Calculated properties

La2Gd4O9 (C2/m, monoclinic) by DFT-HSE06 => calculated Eg^dir 5.43 eV
FeAg6Al2 (I4/mmm) by DFT-r2SCAN => largest local moment 1.37 Bohr magnetons, net magnetization 0.00 T, magnitude of the spin polarisation P at the Fermi energy 0.00 %, energetic preference for ferromagnetism over the lowest-lying alternative ordering -215.8 meV per magnetic atom
AlVMoO7 (P-1, triclinic) by DFT-r2SCAN => V/N 13.3 Å^3/atom [observed: AlVMoO7 (Pnma): volume = 13.99 Å³/atom (293 K, diffraction)]
HfO2 (Pca21, orthorhombic) by DFT-r2SCAN => ΔEf -3.78 eV/atom [observed: HfO2 (phase not stated): formation enthalpy = -271 kcal/mol (298 K)]
Ti8W17Al7 (Fm-3m, cubic), (1 1 0) facet by DFT-r2SCAN => surface formation energy 2.44 J m-2
V (Im-3m, cubic), (1 0 0) facet by DFT-r2SCAN => work function Φ 3.73 eV [observed: V (Im-3m): work function = 4.44 eV (contact potential)]
BiCu2AsS4 (Pmn21, orthorhombic) by r2SCAN+D4 => V/N 20.2 Å^3/atom
La2Si3 (Cmcm) by DFT-r2SCAN => modulus of elasticity in shear 46 GPa, Young's modulus (Y) 115 GPa
CaLa7Bi7TeO32 (P2, monoclinic) by DFT-r2SCAN => formation energy ΔEcp relative to the most competing phases 40 meV atom⁻¹
Ta3S4 (P3m1, trigonal) by r2SCAN+rVV10 => V/N 16.9 Å^3/atom
RaB2O4 (R-3c, rhombohedral) by r2SCAN+rVV10 => magnetic moment per atom 0.00 μB per atom
TaMoFeCoSi2 (Pmn21, orthorhombic) by r2SCAN+rVV10 => density ρ 9.75 g/cc, formation energy ΔEcp relative to the most competing phases 39 meV atom⁻¹, cohesive energy (E_coh) 6.13 eV/atom, N(EF) 0.32 per eV per atom